HSEsol+SOC run on (110)-oriented ordered GeS0.5Te0.5 surface in P2_1/m, monoclinic, 9.9 Å thick film finished: calculated band-gap energy = 1.1 eV
HISS run on LaMn2Al2C in P4/mmm, neutral Mn vacancy, 24-atom cell finished: average DOS within approximately ±0.4 eV of the Fermi level = 0.323 states/eV per atom, spin polarisation in the vicinity of the Fermi level = -4.89 %, total spin magnetic moment of the cell = 18.98 μ_B, highest spin moment of any atom = 3.495 μ_B
HSE run on CuCaP2, film, in (100) orientation,, thickness ≈ 10 Å, indices referred to the ordered cell, Sr substituted for the outermost Ca finished: work function Φ = 3.7 eV
GGA-PBEsol run on GaMgAs in C2, monoclinic finished: atomic volume = 22 Å^3/atom
HSE run on scandium monosulfide (ScS) in P6_3/mmc, hexagonal, (11-20) surface, 3.6 Å thick film finished: calculated band-gap energy = 0.0 eV [observed: bulk ScS (Fm-3m): band gap = 0 eV (metallic, no gap)]
SevenNet-l3i5+D3(BJ) (machine-learned potential) run on Zn3Cd3S4Te2 in Cm, monoclinic, V_Cd^{0} defect (site 3 of 3), relative to the pure elements, supercell of 36 atoms finished: E_form = 2.3 eV
WC run on (100)-oriented SnRhSr surface in P4/nmm, tetragonal, 9.0 Å thick film finished: work function Φ = 3.1 eV
MS0 run on (10-10)-oriented Au4Y2Mg3 surface in P-3m1, trigonal, 8.2 Å thick film (remark: doubtful: the cells may differ in a second way, such as a distortion that only some of them made, so their differences needn't come from the stated change) finished: average DOS within approximately ±0.2 eV of the Fermi level = 0.581 states/eV per atom